LDA predicts that a freestanding sheet of CdCl2 (cadmium dichloride) (+2% uniaxial strain in its plane, at right angles to a shortest lattice vector) has a calculated min. direct gap of 3.811 eV.
PBE gives Y3AlO6 in Cm a calculated min. direct gap of 3.360 eV.
HSE06 predicts that ordered MoSe0.5Te1.5 in P3m1, no. 156 (+0.5% biaxial strain in the (0001) plane) has a calculated min. direct gap of 1.198 eV.
r2SCAN predicts that TlCl in Pm-3m has a calculated min. direct gap of 2.441 eV. In the lab, it shows a smallest direct gap of 3.41 eV (CsCl structure, 4.2 K, X6+ to X6-).
PBE predicts that cubic perovskite CaHfO3 in Pm-3m has a calculated min. direct gap of 4.025 eV.
GFN1-xTB (tight binding) gives SiC (carborundum) in P6_3/mmc, no. 194 a calculated min. direct gap of 4.148 eV. When SiC (3C, F-43m) is measured, the smallest direct gap is 6.0 eV (298 K).
HSE06@PBE gives SrMgS2 in R-3m (-1% uniaxial strain along [11-20]) a calculated min. direct gap of 4.111 eV.
HSE06@PBE predicts that KLiPdBr4 in Pmmm, no. 47 has a calculated min. direct gap of 2.259 eV.
WC gives Na2PdC2 in P-3m1, no. 164 (+2.4% biaxial strain in the (0001) plane, other dimensions held) a calculated min. direct gap of 0.861 eV. In experiments on unstrained Na2PdC2 (P-3m1), the smallest direct gap is 2.09 eV (powder, diffuse reflectance).
PBE+D3(BJ) predicts that Janus SnSSe in P3m1, no. 156 (+1.6% biaxial strain in the (0001) plane, other dimensions held) has a calculated min. direct gap of 0.947 eV.
revPBE predicts that Cu2HgSiTe4 in I-42m (at 4 GPa) has a calculated min. direct gap of 0.306 eV.
r2SCAN+D3(BJ) gives cubic perovskite rubidium trifluorozincate in Pm-3m, no. 221 a calculated min. direct gap of 6.312 eV.
HSE06@PBE gives a freestanding sheet of ordered GaTe0.5Se0.5 a calculated min. direct gap of 1.945 eV.
GW (G₀W₀@PBE) gives SnO2 (tin(IV) oxide) in P3_221, no. 154 a calculated min. direct gap of 3.426 eV. In the lab, SnO2 (tetragonal, P42/mnm) shows a band gap of 3.6 eV.
PBE gives PbGeC2 in P-4m2 (-1% uniaxial strain along [110]) (remark: doubtful: the gap is so narrow that the bands may be crossed or inverted) a calculated min. direct gap of 0.073 eV.
HSE06@PBE predicts that Ga2AlPAs2 in P3m1, no. 156 (+0.75% biaxial strain in the (11-20) plane) has a calculated min. direct gap of 1.740 eV.
TPSS gives NbSbO5 in Cc, no. 9 a calculated min. direct gap of 2.254 eV.
GW (G₀W₀@PBE) gives Hf2PtNiGe2 in P-4m2 a calculated min. direct gap of 1.085 eV.
LDA predicts that ordered Mg0.5Zn0.5O in P3m1, no. 156 (+3% uniaxial strain along [11-20]) has a calculated min. direct gap of 1.661 eV. In the lab, Mg0.5Zn0.5O (alloy, P63mc) shows a band gap of 4.5 eV (film).
PBEsol gives Rb6BiAs in P4/mmm, no. 123 (at 1.5 GPa) a calculated min. direct gap of 0.232 eV.
WC predicts that Bi4NO4I in C2/m, no. 12 has a calculated min. direct gap of 0.308 eV.
PBEsol+D3(BJ) predicts that 2H-zinc(II) sulfide has a calculated min. direct gap of 2.542 eV. In experiments on ZnS (P63mc), the band gap is 3.91 eV (2H, 2 K, gap at Gamma).
LDA+SOC gives CdI2-type platinic oxide a calculated min. direct gap of 1.816 eV.
HSE06@PBE predicts that Hf3S4Se2 in P-3m1 (P-3m1 order with 33% unlike pairs) has a calculated min. direct gap of 2.315 eV.